DFT results

Q: What does r2SCAN give for LaSnO in P4/nmm?
A: The a-axis lattice constant is 4.086 angstrom, the c lattice constant is 8.427 angstrom, the theoretical density is 6.459 g/cm³ and the nearest-neighbor distance averaged over all atoms is 2.625 angstrom.

Q: What does SCAN+rVV10 give for GeTe in Cmcm?
A: The average volume per atom is 30.3 Å3/atom.
Experiment gives GeTe (Fm-3m) a volume of 27.16 Å³/atom (diffraction).